{"compound": "orthorhombic CoK2Pd2S4", "space_group": "Fmmm, no. 69", "system": "(110) facet, 5.3 Å film", "method": "PBEsol+SOC", "remark": "doubtful: it includes the strain energy of another functional's geometry", "specific surface energy [J/m²]": 0.76}
{"compound": "β-bismuth orthotantalate", "system": "Fe incorporated on the Ta sublattice (Fe_{Ta}) (site 2 of 2), 25% Fe", "method": "AM05+U", "net spin magnetic moment per cell [μ_B]": 5, "maximum site-projected spin moment [μ_B]": 4.267}
{"compound": "monoclinic CaGa2PdSi", "space_group": "C2, no. 5", "method": "HSE06", "mean density of states in a window of roughly ±0.4 eV centred on EF [states/eV per atom]": 0.245}
{"compound": "trigonal PtSbSe", "space_group": "P3m1, no. 156", "system": "(11-20) facet, 11.7 Å film", "method": "HSE06", "remark": "doubtful: it includes the strain energy of another functional's geometry", "specific surface energy [J/m²]": 0.69}
{"compound": "In7P2As3Sb2", "space_group": "Cm", "system": "Si substituting for In (site 1 of 7), 1 in 21", "method": "HSE06", "calculated E_LUMO − E_HOMO [eV]": 0.000}
{"compound": "orthorhombic NbTa3W5", "space_group": "Imm2, no. 44", "method": "r²SCAN-L", "mean density of states in a window of roughly ±0.4 eV centred on EF [states/eV per atom]": 0.687}
{"compound": "rhombohedral AuBaMgZn", "space_group": "R3m, no. 160", "system": "(11-20) facet, 9.4 Å film", "method": "r2SCAN", "mean nearest-neighbor separation [Å]": 2.835, "z_max − z_min of the slab's atomic positions [Å]": 7.341, "smallest interatomic separation [Å]": 2.648}
{"compound": "hexagonal Ir3Ti4", "space_group": "P6_3/m, no. 176", "system": "(0001) facet, 11.0 Å film", "method": "r²SCAN+SOC", "work function [eV]": 4.33}
{"compound": "monoclinic ordered Cd0.8Hg0.2O", "space_group": "C2/m, no. 12", "system": "(100) facet, 14.4 Å film", "method": "r2SCAN", "remark": "doubtful: the gap is so narrow that the bands may be crossed or inverted", "calculated E_gap [eV]": 0.03}
{"compound": "monoclinic STeTi", "space_group": "P2/m, no. 10", "system": "2D form, 2 layers", "method": "r²SCAN+D3(BJ)", "mean nearest-neighbor separation [Å]": 2.530, "z_max − z_min of the atomic positions [Å]": 10.18, "mean interlayer distance [Å]": 6.451}
{"compound": "orthorhombic Ba2CuGeSi2", "space_group": "Fmmm, no. 69", "system": "neutral Si vacancy defect (Vac_{Si}), 24-atom cell, from the pure elements", "method": "r²SCAN+SOC", "remark": "doubtful: it includes the strain energy of another functional's geometry", "formation energy [eV]": 1.94}
{"compound": "orthorhombic lithium zirconium oxide", "space_group": "Cmmm, no. 65", "system": "(010) facet, 4.7 Å film", "expt.": "bulk Li2ZrO3 (C2/c): smallest direct gap 5.5 eV (powder, UV-vis diffuse reflectance)", "method": "HSE06", "calculated direct gap Eg,dir [eV]": 5.789}
{"compound": "C54-titanium disilicide", "system": "Er incorporated on the Ti sublattice (Er_{Ti}), 1 in 12", "method": "r2SCAN", "mean density of states in a window of roughly ±0.4 eV centred on EF [states/eV per atom]": 0.375, "spin polarisation in the vicinity of the Fermi level [%]": -1.50, "net spin magnetic moment per cell [μ_B]": 3.028, "maximum site-projected spin moment [μ_B]": 3.001}
{"compound": "2H AlCu3 martensite", "system": "Ge incorporated on the Cu sublattice (Ge_{Cu}) (site 1 of 2), 1 in 24", "method": "r2SCAN", "substitution energy [eV]": 0.63}
{"compound": "orthorhombic Ag3In5", "space_group": "Pmm2, no. 25", "method": "BEEF-vdW", "mean density of states in a window of roughly ±0.4 eV centred on EF [states/eV per atom]": 0.379}
{"compound": "tetragonal MgPt2Ti2", "space_group": "P4/mbm, no. 127", "system": "neutral interstitial C (C_{i}), 30-atom cell", "method": "r²SCAN+SOC", "mean density of states in a window of roughly ±0.4 eV centred on EF [states/eV per atom]": 0.569}